Simulation summary

B3LYP gives spinel CoCr2O4 (space group Fd-3m) an atomic volume of 10.6 Å³ per atom. Experiment gives CoCr2O4 (Fd-3m) a volume of 10.34 Å³/atom (diffraction).
MACE-MPA-0 (a learned potential that was trained on PBE), at its own relaxed structure and not DFT's predicts that cohenite (CFe₃) has an atomic volume of 9.5 Å³ per atom. Measurements on it find a volume of 9.67 Å³/atom (100 K, diffraction).
RPBE predicts that D024 TiPd3 (space group P63/mmc) has an atomic volume of 15.5 Å³ per atom. When TiPd3 (Pm-3m) is measured, the volume is 13.94 Å³/atom (diffraction).
revPBE predicts that rutile-type O₂Os has an atomic volume of 11.0 Å³ per atom. In the lab, O2Os (P42/mnm) shows a volume of 10.75 Å³/atom (diffraction).
PET-OMat (a learned potential that was trained on PBE), at its own relaxed structure and not DFT's gives alpha-Pt₂Si an atomic volume of 15.7 Å³ per atom. When it is measured, the volume is 15.49 Å³/atom (diffraction).
optB88-vdW gives hexagonal Sc₅Sn₃ (space group P6₃/mcm) an atomic volume of 23.2 Å³ per atom. In the lab, it shows a volume of 22.85 Å³/atom (diffraction).
OFR2 gives orthorhombic ISbSe (space group Pnma) an atomic volume of 31.6 Å³ per atom. Measurements on it find a volume of 31.15 Å³/atom (diffraction).
OFR2 predicts that tetragonal Au₂Tm (space group I4/mmm) has an atomic volume of 19.6 Å³ per atom. When it is measured, the volume is 19.69 Å³/atom (diffraction).
optB88-vdW gives K3NaSn3Se8 (space group P4/nbm) an atomic volume of 30.6 Å³ per atom.
AM05 gives CsCl-type CsAu (space group Pm-3m) an atomic volume of 39.0 Å³ per atom. Measurements on CsAu (Pm-3m) find a volume of 38.71 Å³/atom (diffraction).
r2SCAN predicts that orthorhombic CsO₃V (space group Pbcm) has an atomic volume of 19.6 Å³ per atom. As measured, CsO3V (Pbcm) has a volume of 19.11 Å³/atom (diffraction).
r2SCAN+D3 predicts that orthorhombic Fe₂MgO₄ (space group Imma) (remark: D3 may have made this false) has an atomic volume of 10.3 Å³ per atom. In the lab, Fe2MgO4 (P4122) shows a volume of 9.98 Å³/atom (diffraction).